DFT results

monoclinic Al<sub>3</sub>As<sub>3</sub>Ga<sub>5</sub>N<sub>5</sub> (space group No. 6); r2SCAN meta-GGA; electronic DOS in a window of about ±0.4 eV centered on the Fermi energy: 0.115 states/eV per atom
D019 Co<sub>3</sub>Mo (space group No. 194); HSE06 hybrid DFT (remark: doubtful); electronic DOS in a window of about ±0.2 eV centered on the Fermi energy: 0.310 states/eV per atom; spin polarization ratio near the Fermi energy: -2.16 %; largest on-site spin moment: 1.101 Bohr magnetons
triclinic Ni<sub>4</sub>Pt<sub>7</sub> (space group No. 2), +1% equibiaxial strain in (010); DFT (PBEsol); electronic DOS in a window of about ±0.4 eV centered on the Fermi energy: 1.492 states/eV per atom; spin polarization ratio near the Fermi energy: -33.77 %; largest on-site spin moment: 0.747 Bohr magnetons; strain energy: 2.841 meV per atom; ⟨σ<sub>∥</sub>⟩ (tension positive): 3.502 GPa
LaFBr2 (space group R3m); r2SCAN+D3(BJ); atomic volume: 27 A^3/atom
rhombohedral ordered Sn<sub>0.4</sub>Ge<sub>0.6</sub>Se (space group No. 166); DFT (PBEsol); formation enthalpy: -0.3 eV atom⁻¹
triclinic Cs<sub>2</sub>H<sub>2</sub>SSe (space group No. 2), ordered P-1 structure with 100% unlike-atom pairs; DFT (PBEsol) (remark: doubtful); hole eff. mass (directional harmonic avg.): 1.011 m0
cubic CSe<sub>2</sub> (carbon diselenide) (space group No. 205), under 1.5 GPa; MS-PBEl; effective mass of electrons: 1.57 m0
orthorhombic O<sub>8</sub>Ta<sub>3</sub> (space group No. 51), uniaxial strain ∥ [010]: -1.5%; r2SCAN meta-GGA; electronic DOS in a window of about ±0.4 eV centered on the Fermi energy: 0.402 states/eV per atom; strain energy: 5.421 meV per atom; axial stress under uniaxial loading (tensile positive): -8.437 GPa
triclinic InPS<sub>3</sub>Se (space group No. 1); PET-OMat-S (machine-learned potential); atomic volume: 27 A^3/atom
hexagonal Al<sub>3</sub>CuNiPdZr<sub>3</sub> (space group No. 174), -0.75% equibiaxial strain in (11-20); r2SCAN meta-GGA; strain perpendicular to the (11-20) plane: 0.727 %
rhombohedral CoIr<sub>2</sub>Mn<sub>4</sub> (space group No. 166); DFT (PBEsol); formation enthalpy: 0.2 eV atom⁻¹
cubic Mo<sub>3</sub>Ti (space group No. 225), +2% equibiaxial strain in (111); DFT (PBEsol); atomic volume: 16 A^3/atom
hexagonal HfSSe (space group No. 186); SCAN+rVV10; hole eff. mass (directional harmonic avg.): 0.323 m0
tetragonal CCr<sub>2</sub>PtW (space group No. 123), lattice fixed to that of WCr<sub>2</sub>PtN; r2SCAN meta-GGA; electronic DOS in a window of about ±0.4 eV centered on the Fermi energy: 0.668 states/eV per atom; isotropic shear modulus μ (Hill approximation): 145.9 GPa; Young's modulus (Voigt–Reuss–Hill average): 362.7 GPa; largest on-site spin moment: 1.848 Bohr magnetons; isotropic Poisson ratio (VRH): 0.243; longitudinal acoustic velocity (polycrystalline average): 5.727 km s⁻¹
monoclinic AlNb<sub>2</sub>O<sub>8</sub>V (space group No. 8), (001)-layered antiferromagnetic order; DFT (PBEsol); atomic volume: 12 A^3/atom
orthorhombic BaO<sub>6</sub>PbSn<sub>2</sub> (space group No. 38), +1% equibiaxial strain in (001); r2SCAN meta-GGA; longest Ba–neighbour distance in the first coordination sphere: 3.121 Å; strain perpendicular to the (001) plane: -0.774 %
SiH4 (space group C2/c), at 4 GPa; vdW-DF3-opt1; atomic volume: 9 A^3/atom
Zn2Pb2AsP2Sb (space group P1); PET-MAD-S 1.6 (machine-learned potential) (remark: without LO-TO splitting); highest phonon wavenumber at q = 0 (without LO–TO splitting): 326 cm-1
AgInPb5 (space group P4/mmm); DFT (PBEsol) (remark: without LO-TO splitting); highest phonon wavenumber at q = 0 (without LO–TO splitting): 107 cm-1
cubic AlLi<sub>2</sub>Pt (space group No. 216); HSE06 hybrid DFT; atomic volume: 14 A^3/atom [measured: volume 13.47 Å³/atom (diffraction)]
rhombohedral CrF<sub>6</sub>In (space group No. 148); DFT (PBEsol); B<sub>0</sub>: 29 GPa
CsRbK2Pt2Te4 (space group C2), -1% biaxial strain in the (010) plane; HSE06 hybrid DFT; calculated direct band gap: 2.164 eV; strain energy: 1.495 meV per atom; ⟨σ<sub>∥</sub>⟩ (tension positive): -0.686 GPa
LaB4C4 (space group P-6m2); r2SCAN meta-GGA; electronic DOS in a window of about ±0.2 eV centered on the Fermi energy: 0.400 states/eV per atom
trigonal ordered Sn<sub>0.5625</sub>Si<sub>0.4375</sub> (space group No. 156), -0.75% equibiaxial strain in (0001); MS2; electronic DOS in a window of about ±0.4 eV centered on the Fermi energy: 0.163 states/eV per atom
tetragonal Be<sub>12</sub>Ti; DFT-LDA (remark: doubtful: it includes the strain energy of another functional's geometry); formation enthalpy: -0.1 eV atom⁻¹
monoclinic Ag<sub>7</sub>Pt<sub>3</sub> (space group No. 12), ε<sub>biax</sub> = +1.5% in the (001) plane, all other strains zero; HSE06 hybrid DFT; electronic DOS in a window of about ±0.2 eV centered on the Fermi energy: 0.244 states/eV per atom
trigonal BaO<sub>9</sub>Sr<sub>2</sub>Ti<sub>3</sub> (space group No. 164), ε<sub>biax</sub> = +2.4% in the (0001) plane, all other strains zero; DFT (PBEsol); hole eff. mass (directional harmonic avg.): 1.216 m0; strain energy: 17.42 meV per atom; ⟨σ<sub>∥</sub>⟩ (tension positive): 9.524 GPa
tetragonal Ge<sub>2</sub>Pd<sub>3</sub>RuSi<sub>2</sub> (space group No. 99); MS0; net spin moment: 0.1 μ_B/atom
trigonal BaCa<sub>2</sub>CuO<sub>8</sub>Si<sub>2</sub> (space group No. 164); BLYP (remark: doubtful: the run may have ended in a false, metastable or unconverged electronic or spin state); electronic DOS in a window of about ±0.4 eV centered on the Fermi energy: 0.325 states/eV per atom; largest on-site spin moment: 0.000 Bohr magnetons
hexagonal MnN<sub>2</sub>W (space group No. 194); WC; electronic DOS in a window of about ±0.2 eV centered on the Fermi energy: 0.377 states/eV per atom; largest on-site spin moment: 2.403 Bohr magnetons
orthorhombic BaSiO<sub>3</sub> (barium metasilicate) (space group No. 19); DD-r2SCANH; calculated direct band gap: 8.267 eV
rhombohedral Fe<sub>3</sub>Mn<sub>3</sub>Pt<sub>2</sub> (space group No. 166); DFT (PBEsol) (remark: not the ground state); electronic DOS in a window of about ±0.2 eV centered on the Fermi energy: 1.055 states/eV per atom; spin polarization ratio near the Fermi energy: 6.92 %; largest on-site spin moment: 3.099 Bohr magnetons